* NiPt₇Al₄ (space group Pm, #6): EAM (force field) (remark: doubtful: it relaxed to a cell whose proportions differ from the given one's by over 8%) volume 14.7 Å3/atom
* Li₂RuBr₆ (space group P3̄1m, #162): r²SCAN+D3(BJ)-ATM volume 25.2 Å3/atom
* tin(II) telluride (SnTe) (space group Fmmm, #69): rVV10 (remark: doubtful: it relaxed to a cell whose proportions differ from the given one's by over 8%) volume 34.7 Å3/atom; vs experimental value: SnTe (Fm-3m): volume 31.45 Å³/atom (diffraction)
* Mn5PtC2 (space group Immm): DFT (r2SCAN) volume 11.5 Å3/atom
* perovskite rubidium copper trifluoride (space group I4/mcm, #140): DFT-PBEsol volume 13.8 Å3/atom
* Cd₆S₄TeSe (space group C2, #5): DFT (r2SCAN) volume 22.2 Å3/atom
* strontium iodide (SrI₂) (space group R3̄m, #166): r²SCAN+D3(BJ) volume 45.8 Å3/atom; vs experimental value: SrI2 (Pbca): volume 41.18 Å³/atom (diffraction)
* lead(II) telluride (PbTe) (space group P6₃/mmc, #194): PET-OMat-S (machine-learned potential) volume 36.0 Å3/atom; vs experimental value: PbTe (Fm-3m): volume 33.36 Å³/atom (120 K, diffraction)
* Ba₃Bi₂S₈ (space group P3̄m1, #164): DFT (r2SCAN) volume 30.1 Å3/atom
* BaCaPb (space group Pnma, #62): PET-OMat-S (machine-learned potential) volume 39.8 Å3/atom
* HfSSe (space group P2₁/m, #11): DFT (LDA) volume 22.0 Å3/atom
* Sn₄SiCGe₄ (space group P1, #1): PET-MAD-S 1.6 (machine-learned potential) volume 23.9 Å3/atom
* ordered Mg₀.₂₅Hg₀.₂₅Zn₀.₅Te₀.₇₅Se₀.₂₅ (space group Cm, #8): DFT-PBEsol volume 29.2 Å3/atom
* ZrTaPtGe₂ (space group Cm, #8): SevenNet-0 (machine-learned potential) volume 17.9 Å3/atom
* strontium tellurate (SrTeO₄) (space group P2/c, #13): DFT-PBEsol volume 14.5 Å3/atom; vs experimental value: SrTeO4 (Pbcn): volume 15.40 Å³/atom (295 K, diffraction)
* Zr₄GaSi (space group I422, #97): DFT-PBEsol volume 19.3 Å3/atom